First-principles data

WC run on Co (Fm-3m), Zn substituting for Co, 1 in 27 finished: density of states within about 0.4 eV of the Fermi level = 1.132 states/eV per atom, spin polarisation near the Fermi level = -62.89 %, net spin moment of the cell = 41.44 μB, largest spin moment on one atom = 1.685 μB
LDA run on ThS(110) slab (Fm-3m), 4.0 Å film finished: work function = 3.27 eV [experimental value: ThS (Fm-3m): work function = 3.4 eV (Richardson constant 100 A/cm2K2)]
PBE run on TaNbO5 (Cm) finished: computed band gap = 2.20 eV
r2SCAN+D3(BJ) run on ZrSiTe (P4/nmm), sheet, 2 layers finished: cleavage energy = 0.51 J/m2
PBE run on Au3Ag2(001) slab (Immm), 14.3 Å film (remark: doubtful: it includes the strain energy of another functional's geometry) finished: surface energy = 1.05 J/m2
HSE06@PBE run on β-NaFeO2-type MgSiN2 finished: computed smallest direct gap = 5.755 eV [experimental value: MgSiN2 (Pna21): smallest direct gap = 6.35 eV (film, optical transmittance)]
LDA run on 4H-SiC(10-10) slab (P6_3mc), 5.3 Å film, hydrogen-capped finished: computed band gap = 3.10 eV [experimental value: bulk SiC (4H, P63mc): band gap = 3.26 eV (300 K)]
PBE run on Ga5AlN6(10-10) slab (P31m), 9.6 Å film finished: ionization potential = 5.89 eV
PET-OMat-S (machine-learned potential) run on Ni4As3Bi (Imm2) (remark: doubtful: it relaxed to a cell whose proportions differ from the given one's by over 8%) finished: volume = 15.7 Å³/atom
LDA run on β-Si3N4 (P6_3/m), neutral silicon-site vacancy, 28-atom cell (remark: doubtful: the moment doesn't fit the electron count, so bands are partly filled on this k-mesh) finished: net spin moment of the cell = 3.286 μB, largest spin moment on one atom = 0.774 μB
PBEsol run on K2PdH4 (I4/mmm) finished: static dielectric constant = 5.9
PBE run on HgReO3 (Pm-3m), gallium-on-rhenium substitution, 1 in 8 finished: density of states within about 0.4 eV of the Fermi level = 0.508 states/eV per atom
PET-MAD-S 1.6+D3(BJ) (machine-learned potential) run on WS2 (P6_3/mmc), nanosheet, 1 layer finished: cleavage energy = 0.48 J/m2
LDA run on MgZn3O4 (Amm2), (010) surface, 7.7 Å film (remark: doubtful: the cell's symmetry or starting geometry may have kept it from a lower structure) finished: ionization potential = 6.26 eV
PBEsol run on α-SnO (P4/nmm), nanosheet, 1 layer (remark: doubtful: it includes the strain energy of another functional's geometry) finished: formation energy = -1.25 eV/atom
RPBE run on InGa2As3(100) slab (I-4m2), 10.4 Å film finished: ionization potential = 4.65 eV
r2SCAN+rVV10 run on Li7Pb2 (Cmmm), cadmium-on-lead substitution (next to 13 Li and 1 Pb), 1 in 8 finished: density of states within about 0.4 eV of the Fermi level = 0.192 states/eV per atom
SCAN run on α-Hf, substitutional scandium, 1 in 36 finished: density of states within about 0.4 eV of the Fermi level = 0.791 states/eV per atom
PBEsol run on Co2ZrSi2 (I4/mmm), (100) surface, 7.4 Å film finished: surface energy = 2.90 J/m2
PBE run on TaSnSe4, nanosheet finished: density of states within about 0.4 eV of the Fermi level = 0.339 states/eV per atom
PBE run on PbSnTe2(11-20) slab (R-3m), 6.9 Å film finished: work function = 4.38 eV
RPBE run on TaW(010) slab (Cmmm), 9.2 Å film finished: work function = 4.64 eV
optB86b-vdW run on 2H-SnS2, nanosheet, 1 layer finished: computed band gap = 1.52 eV [experimental value: SnS2 (P-3m1): band gap = 2.27 eV (monolayer)]
r2SCAN+rVV10 run on Cu2As (P4/nmm), phosphorus-on-arsenic substitution, 25% P finished: density of states within about 0.4 eV of the Fermi level = 0.314 states/eV per atom